DFT results

Within DFT-r2SCAN, CdPb₄Se₂Te₃ (space group R3m) is found to have an atomic volume of 41 Å3/atom.
Within DFT-r2SCAN, Cd₂STe (space group R3m) (R3m order with 25% unlike pairs) is found to have a calculated bandgap of 0.4 eV.
Fe3B (space group Pnma) (-1% biaxial strain in the (010) plane) was studied in DFT-r2SCAN (remark: doubtful), where its strain energy per atom equals 2.133 meV atom⁻¹ and its average in-plane stress (tensile positive) equals -3.537 GPa.
Within DFT-r2SCAN, Sn₂Ag₅Cu (space group Pm) (-1% uniaxial strain along [001]) is found to have a DOS within ~0.2 eV of EF of 0.257 states/eV per atom.
Within DFT-r2SCAN, In₃Li (space group Pm3̄m) is found to have a DOS within ~0.4 eV of EF of 0.355 states/eV per atom.
Sn₂Ir (space group Fm3̄m) (+1.5% biaxial strain in the (110) plane, other dimensions held) was studied in DFT-HSE06, where its DOS within ~0.2 eV of EF equals 0.364 states/eV per atom and its mean Fermi speed equals 8.694 10⁵ m/s.
Within PET-MAD-S 1.6 (machine-learned potential), Pb₂Ga₂KCs (space group P4mm) (remark: doubtful: it relaxed to a cell whose proportions differ from the given one's by over 8%; without LO-TO splitting) is found to have a top zone-centre optical mode of 162 cm-1.
hcp Co (spins up-up-down-down) was studied in DFT-PBEsol, where its maximum local spin moment equals 1.356 μ_B and its total energy relative to the calculation initialised with parallel magnetic moments equals 114.4 meV per Co atom. As measured, Co (P63/mmc) has an ordered moment of 1.72 μB (for Co, 0 K, neutron diffraction).
Within rMGGAC, V₃CrC₂N₂ (space group P6̄m2) (remark: doubtful: the run may have ended in a false, metastable or unconverged electronic or spin state) is found to have a magnetization M of 0.1 Bohr magnetons per atom.
Ni₂CoRuSi₈ (space group R3̄m) (-2% uniaxial strain along [1-100]) was studied in DFT-PBEsol, where its cell length a equals 3.762 Å, its c lattice constant equals 38.12 Å, its ρ equals 5.279 g/cm^3, its mean nearest-neighbor separation equals 2.312 Å, its minimum first-shell distance around Ni equals 2.313 Å and its distance from nickel to the furthest atom in its first coordination sphere equals 2.348 Å.
RuK₂I₆ (space group Fm3̄m) was studied in DFT (LDA) (remark: doubtful: the smearing may have much effect on the result), where its magnetization M equals 0.2 Bohr magnetons per atom.
AlLa₄SiNO₈ (space group P2₁/c) was studied in DFT-r2SCAN, where its Debye temperature from elastic constants equals 428.1 K.
Within optB88-vdW, VHf₃Se₇Te (space group P3m1) (remark: doubtful: it includes the strain energy of another functional's geometry) is found to have a formation energy from the elements of -1.2 eV per atom.
Within DFT-r2SCAN, Pb4MgS5 (space group I4) is found to have a CBM effective mass of 0.26 m_0.
Within BEEF-vdW, Ni₃Ti₄ (space group P6/mmm) is found to have a DOS within ~0.2 eV of EF of 1.058 states/eV per atom.
Within PBE0, beta-Zn2V2O7 (space group C2/m) is found to have a calculated direct gap Eg,dir of 4.419 eV.
Within vdW-DF-cx, FeB2 (space group Pmmn) is found to have a calculated bandgap of 0.0 eV.
Within GW (G₀W₀@r2SCAN), HgI (space group I4/mmm) (at 1 GPa) is found to have a calculated bandgap of 2.5 eV. Measurements on HgI (I4/mmm) find a band gap of 2.37 eV (at 300 K, by optical absorption, on a single crystal).
TlLa₅Se₄ (space group I4/m) was studied in DFT-r2SCAN, where its atomic volume equals 30 Å3/atom.
PtFeTa₃ (space group Cmme) was studied in DFT-HSE06 (remark: doubtful: it includes the strain energy of another functional's geometry), where its formation energy from the elements equals -0.3 eV per atom.
Cu₅Cd₂S₇ (space group R3m) was studied in PET-OMat-S (machine-learned potential), where its formation energy from the elements equals -0.2 eV per atom.
Within PBEsol+DMFT, MgMnPbF₆ (space group P312) is found to have a calculated bandgap of 6.0 eV.
Ba2FePbO6 (space group P4/mmm) was studied in DFT-PBEsol, where its magnetization M equals 0.4 Bohr magnetons per atom.
Within DFT-r2SCAN, TiHfCa₂O₆ (space group I4/m) (remark: doubtful) is found to have a CBM effective mass of 1.06 m_0.